Computed values

formula  symmetry  case  method  remark  result  measured
LaPd2Al2  P4/nmm, No. 129  (100) face  DFT (r2SCAN)  -  work function φ 3.88 eV  -
BiInS2  P21/m, No. 11  -  HSE06 with spin-orbit coupling  -  HSE06 energy gap without minus with spin-orbit interaction 0.00 eV  -
CaSiO3  P21/c  -  hybrid DFT (HSE06)  -  calculated electronic band gap 6.74 eV  -
Zn2OSe  I-42d, No. 122  -  hybrid DFT (HSE06)  -  calculated electronic band gap 1.83 eV  -
Al2GeO5  Cmcm  -  DFT (r2SCAN)  -  G-modulus 108 GPa; tensile modulus 279 GPa  -
BaSeF  Cmce, No. 64  -  r2SCAN+rVV10  -  formation energy -2.92 eV atom⁻¹  -
ScAl3N4  Cm, No. 8  -  DFT (r2SCAN)  -  cell volume per atom 11.3 Å³/atom  -
NaAu3O4  Pm-3n  (221) surface  DFT (r2SCAN)  -  specific surface energy 0.71 J/m²  -
barium chromate(V)  C2, No. 5  -  r2SCAN+U  -  magnetic moment 0.15 μ_B/atom  -
BaSr3Y2Os2O12  Pn-3  -  DFT (r2SCAN)  -  cell volume per atom 14.1 Å³/atom  -
Pr4CuS3  I4/mmm  -  DFT (r2SCAN)  -  K0 79 GPa  -
zincblende beryllium telluride  -  -  derived from r2SCAN and from the RPA on the volume (on r2SCAN's orbitals)  -  RPA contraction 1.5 %  -
YTi4N6  C2, No. 5  -  DFT (r2SCAN)  -  density ρ 4.90 g/cm3; decomposition energy (negative if stable) 138 meV per atom; energy of cohesion 6.38 eV atom⁻¹; DOS at EF 0.20 per eV per atom  -
Mg4VO5  I4/mmm, No. 139  -  r2SCAN+U  -  cell volume per atom 9.5 Å³/atom  -
ScHf4TaGe4  P4/m, No. 83  -  DFT (r2SCAN)  -  K0 143 GPa  -
Rb2K(CO3)F  C2, No. 5  -  DFT (r2SCAN)  -  formation energy -2.13 eV atom⁻¹  -
YRh5  P6/mmm, No. 191  compare: mixture  DFT (PBEsol)  -  DFT energy gap at the PBEsol level 0.00 eV  band gap 0 eV (a metal, no gap)
Mn2Fe3Cr(PO4)6  P1  (-111) surface  DFT (r2SCAN)  may be polar  specific surface energy 1.08 J/m²  -
AgAsSe  Pnma, No. 62  (010) face  DFT (r2SCAN)  -  work function φ 5.20 eV  -
Ruddlesden–Popper Ba3Sn2O7  -  -  DFT (r2SCAN)  -  reaction energy for O2 evolution 6.40 eV per molecule; mass loss as O2 in the first decomposition step 2.1 %  -
WO(PO4)  P21, No. 4  -  r2SCAN+U+rVV10  -  cell volume per atom 13.5 Å³/atom  WO(PO4) (Pna21): volume 13.67 Å³/atom (diffraction)
KZnP  P63/mmc, No. 194  -  DFT (r2SCAN)  -  G-modulus 30 GPa; tensile modulus 73 GPa  -
BaCr2As2  I4/mmm  -  DFT (PBEsol)  -  density ρ 6.44 g/cm3; decomposition energy (negative if stable) 39 meV per atom; DOS at EF 0.64 per eV per atom  -
In2SiTe  I-42d, No. 122  -  r2SCAN+rVV10  -  formation energy -0.14 eV atom⁻¹  -
α-BaZr(PO4)2  C2/m, No. 12  -  r2SCAN+rVV10  -  cell volume per atom 14.7 Å³/atom  -
Ruddlesden-Popper Sr3Cr2O7  -  -  DFT (r2SCAN)  -  cell volume per atom 12.1 Å³/atom  -
Cu4GaSn  P-6m2, No. 187  -  DFT (r2SCAN)  -  magnetic moment 0.00 μ_B/atom  -
In2AlSb3  Imm2, No. 44  (100) face  r2SCAN+rVV10  -  specific surface energy 0.61 J/m²  -
La3BiO7  Cmcm, No. 63  -  hybrid DFT (HSE06)  -  calculated Eg (direct) 2.99 eV  -
MgCrVO4  Imma, No. 74  -  r2SCAN+U  -  calculated Eg (direct) 1.46 eV  -
YAl2N3  Cmc21  -  derived from r2SCAN and from AFQMC on cohesion (with the RPA's size correction)  -  cohesive energy per unit volume (AFQMC) 0.4809 eV/Å³  -
Mn3Pt5  Cmmm  -  DFT (r2SCAN)  -  magnetic moment 0.54 μ_B/atom  -